Computed values

With BEEF-vdW, we obtain for CoSnO3 (cobalt metastannate) [R-3] (uniaxial strain ε = -2% along [0001]) a largest local spin magnetic moment μ_spin of 2.613 μ_B, a total energy per atom referenced to zero strain of 2.460 meV atom⁻¹ and a tension-positive uniaxial stress of -3.078 GPa. With TM, we obtain for ULi3O4 [I4/mmm] a largest local spin magnetic moment μ_spin of 1.061 μ_B. With sX-LDA, we obtain for NdSb2O4Cl [P4/mmm] a largest local spin magnetic moment μ_spin of 2.681 μ_B. Calculations on Pd5Pt2Co [I4/mmm] (AFM, alternating (101) planes) with DFT-r2SCAN yield a largest local spin magnetic moment μ_spin of 2.379 μ_B. With BLYP+U, we obtain for TiAl2MnO6 [R3] (remark: not the ground state) a largest local spin magnetic moment μ_spin of 4.619 μ_B. With AM05, we obtain for OsLiAs2O6 [R3] (remark: doubtful: the smearing may have much effect on the result) a largest local spin magnetic moment μ_spin of 1.720 μ_B. Calculations on NpCs2Br6 [Fm-3m] with DFT-PBEsol (remark: not the ground state) yield a largest local spin magnetic moment μ_spin of 2.950 μ_B, a G_Hill of 5.53 GPa, an E_VRH of 14.07 GPa, an elastic stiffness c11 of 15.72 GPa, an elastic stiffness c12 of 7.56 GPa and an elastic stiffness c44 of 6.78 GPa. With DD-r2SCANH, we obtain for CoK5SeO2 [P4/mmm] a largest local spin magnetic moment μ_spin of 1.966 μ_B. Calculations on RhLi2Cs2O4 [Immm] (biaxial ε_∥ = +1%, (001) plane) with DFT-HSE06 yield a largest local spin magnetic moment μ_spin of 0.618 μ_B. Experimentally, unstrained RuScSr2O6 (P21/c) has an ordered moment of 1.97 μB (for Ru, 3 K, neutron powder diffraction). With DFT-PBEsol, we obtain for RuScSr2O6 [P-1] (lattice fixed to that of Sr2LaRuO6) a largest local spin magnetic moment μ_spin of 1.897 μ_B and an optical transition energy (median) of 4.228 eV. With r2SCAN+rVV10, we obtain for Fe3As2O8 [P-1] (+2% biaxial strain in the (001) plane) a largest local spin magnetic moment μ_spin of 3.503 μ_B. Calculations on La2Fe4AsPN2 [Amm2] (spins ferromagnetic) with DFT-PBEsol (remark: doubtful) yield a largest local spin magnetic moment μ_spin of 0.319 μ_B.